Computed values

PBEsol predicts that Co3Pt2Pd (P4/mmm) (+1.6% uniaxial strain along [110]) has a volume of 12.9 Å^3/atom.

MACE-MPA-0 (machine-learned potential) gives MnFeNi6 (P4/mmm) (+1.6% biaxial strain in the (001) plane) a volume of 11.4 Å^3/atom.

PBE gives rhombohedral HfSi6C4Ge3 (R3m) a volume of 14.8 Å^3/atom.

MACE-MPA-0 (machine-learned potential) gives Cu2ZnSnS4 (I-42m) a volume of 20.4 Å^3/atom. In experiments on Cu2ZnSnS4 (I-4), the volume is 20.02 Å³/atom (293 K, diffraction).

LDA predicts that rhombohedral ScSbSe2Te (R3m) has a volume of 26.0 Å^3/atom.

r2SCAN gives monoclinic GaIn3Te2Se2 (C2) (uniaxial [001] strain of -2.4%) a volume of 30.5 Å^3/atom.

rVV10 gives WMo3Se4Te4 (Imm2) a volume of 24.0 Å^3/atom.

MACE-MPA-0 (machine-learned potential) predicts that In2NAs (Pmn21) (+1.2% biaxial strain in the (001) plane) has a volume of 22.0 Å^3/atom.

CHGNet 0.3.0 (machine-learned potential) predicts that orthorhombic lanthanum diantimonide (LaSb2) (Cmcm) ((001) biaxial strain, ε = -0.5%) (remark: doubtful: it relaxed to a cell whose proportions differ from the given one's by over 8%) has a volume of 30.2 Å^3/atom.

PBE gives cubic AlRuNbTi (F-43m) a volume of 15.9 Å^3/atom.

PBEsol gives rock-salt LiBr (Fm-3m) a volume of 19.8 Å^3/atom. As measured, it has a volume of 20.81 Å³/atom (diffraction).

PET-OMat-S (machine-learned potential) predicts that HfZrTi2N2 (P21) has a volume of 14.2 Å^3/atom.

LDA predicts that monoclinic Pb2Cs2Cl3Br3 (Cm) has a volume of 36.4 Å^3/atom.

PBEsol gives rhombohedral NiCo4Si10 (R-3m) ((0001) biaxial strain, ε = +1%) a volume of 12.7 Å^3/atom.

PBE gives half-Heusler HfPtGe (F-43m) a volume of 19.6 Å^3/atom.

PBEsol predicts that Pb2HfTiO6 (P4/mmm) has a volume of 13.1 Å^3/atom.

PET-OMAD-S (machine-learned potential) gives L12 LaPb3 (Pm-3m) a volume of 29.5 Å^3/atom. Experiment gives LaPb3 (Pm-3m) a volume of 29.52 Å³/atom (diffraction).

r2SCAN predicts that trigonal Zn3SeTe2 (P3m1) has a volume of 26.6 Å^3/atom.

PBEsol predicts that tetragonal ScRuLa2O6 (P4/mmm) (P = 3 GPa) has a volume of 12.3 Å^3/atom.

GFN1-xTB (tight binding) predicts that monoclinic AlGa2InP4 (Pm) ((010) biaxial strain, ε = +0.5%) has a volume of 23.1 Å^3/atom.

LDA gives rhombohedral NiCoGe2Si2 (R-3m) a volume of 13.5 Å^3/atom.

PBEsol predicts that monoclinic PtIr2TiSi4 (Pm) (uniaxial [010] strain of -2%) has a volume of 14.9 Å^3/atom.

PET-OMat-S (machine-learned potential) predicts that bcc elemental ruthenium has a volume of 14.3 Å^3/atom. In experiments on Ru (P63/mmc), the volume is 13.55 Å³/atom (diffraction).

PBE+D3(BJ) predicts that W2V2S7Te (P3m1) has a volume of 17.7 Å^3/atom.